Q: What does DFT-r2SCAN give for CdSnGe₂P₃As in P1, no. 1?
A: The cell volume per atom is 23.0 Å³/atom.

When C4H5BrN2O (P-1) at ambient pressure is measured, the volume is 11.53 Å³/atom (293 K, diffraction).
Q: What does r²SCAN+D3(BJ) give for C₄H₅BrN₂O in P1̄, no. 2 (at 4 GPa)?
A: The cell volume per atom is 9.0 Å³/atom.

Task: estimate the DFT-r2SCAN result for Mn2Fe3Pt2Co in Pmm2 (remark: doubtful: it relaxed to a cell whose proportions differ from the given one's by over 8%).
Answer: magnetization M 2.41 Bohr magnetons per atom

Q: What does PET-MAD-S 1.6 (machine-learned potential) give for Rb₂SrZn₂S₄ in C2/m, no. 12?
A: The E_form is -1.49 eV/atom.

Task: estimate the DFT-HSE06 result for Ba₂SbTaO₆ in C2/m, no. 12.
Answer: ⟨d⟩ from the Sb site to its 6 NNs 2.280 Å

Task: estimate the DFT-HSE06 result for La₂ScInO₆ in P2₁/c, no. 14 (at 9 GPa).
Answer: calculated band-gap energy 5.65 eV

Task: estimate the M08-SO result for Na₂HgMnCl₆ in R3, no. 146 (FM spin arrangement).
Answer: magnetization M 0.50 Bohr magnetons per atom

Task: estimate the DFT-HSE06 result for Ru3PtAl4 in R-3m (remark: doubtful: it includes the strain energy of another functional's geometry).
Answer: E_form -1.06 eV/atom

In experiments on unstrained CsPbCl3 (cubic perovskite, Pm-3m), the density is 4.168 g/cm³ (323 K, X-ray density).
Q: What does DFT-r2SCAN give for cubic CsPbCl₃ ([110] axis strained uniaxially by +3%)?
A: The density is 4.030 g/cm³, the average distance from each atom to its closest neighbor is 3.059 Å, the shortest Cl–neighbor distance in the first coordination shell is 2.833 Å, the longest Cl bond length in the first coordination shell is 2.851 Å and the mean strain normal to the load axis is -1.109 %.

Q: What does OFR2 give for Fe₆Si in R3̄m, no. 166 (at 7.5 GPa)?
A: The magnetization M is 1.70 Bohr magnetons per atom.

Q: What does DFT-PBEsol give for wurtzite CdO in P6₃mc, no. 186 ([112̄0] axis strained uniaxially by -1%)?
A: The mean strain normal to the load axis is 0.468 %.

Q: What does TPSS give for B19 VPt in Pmma, no. 51 (at 2.5 GPa)?
A: The near-Fermi-level density of states (DOS, window half-width ≈ 0.2 eV) is 0.988 states/eV per atom and the Fermi-surface average of vF is 3.208 10⁵ m/s.

Task: estimate the r²SCAN+D4 result for MgCdSe2 in P4/mmm.
Answer: near-Fermi-level density of states (DOS, window half-width ≈ 0.2 eV) 0.060 states/eV per atom

Q: What does DFT-r2SCAN give for YSc₂In₂N₅ in R3m, no. 160 ([0001] axis strained uniaxially by +1%)?
A: The calculated band-gap energy is 1.08 eV.

Task: estimate the DFT-HSE06 result for ordered W₁.₅Mo₁.₅Ni in P4mm, no. 99 (shear strain of +3% between the [001] and [110] directions).
Answer: near-Fermi-level density of states (DOS, window half-width ≈ 0.2 eV) 0.626 states/eV per atom, strain energy Es 5.295 meV/atom and shear stress τ 4.101 GPa

Task: estimate the DFT-PBEsol result for InBi in P4/mmm, no. 123 (at 2 GPa) (remark: doubtful).
Answer: Fermi-surface average of vF 8.927 10⁵ m/s

Q: What does DFT-r2SCAN give for La₄As₂SbBi in P2/m, no. 10 ([100] axis strained uniaxially by +2.4%)?
A: The longest As bond length in the first coordination shell is 3.180 Å and the mean strain normal to the load axis is -0.658 %.

Task: estimate the DFT-r2SCAN result for Sc4TeSe5 in C2 (+1.2% uniaxial strain along [100]) (remark: doubtful).
Answer: electron effective mass 1.25 m_0

Task: estimate the DFT-HSE06 result for VPtSe₂Te₂ in P3̄m1, no. 164 (at the lattice parameters of TaPtSe₂Te₂).
Answer: calculated band-gap energy 0.00 eV

Q: What does DFT-r2SCAN give for Pd₂Pt₂Ni₇ in C2/m, no. 12?
A: The magnetization M is 0.64 Bohr magnetons per atom.

Task: estimate the DFT-r2SCAN result for Au₈Ag₃ in C2/m, no. 12 ((001)-plane biaxial strain: -1.5%).
Answer: cell volume per atom 17.3 Å³/atom

Q: What does GLLB-SC give for Mg₃Cd₃S₄Se₂ in P3m1, no. 156 ((0001)-plane biaxial strain: -1.5%)?
A: The electron effective mass is 0.23 m_0.

Task: estimate the DFT-PBEsol result for YZr₂Au₃ in P4/mmm, no. 123.
Answer: cell volume per atom 20.4 Å³/atom

Q: What does DFT-PBEsol give for Cr₅AlSi₄ in P4/mmm, no. 123?
A: The E_form is -0.11 eV/atom.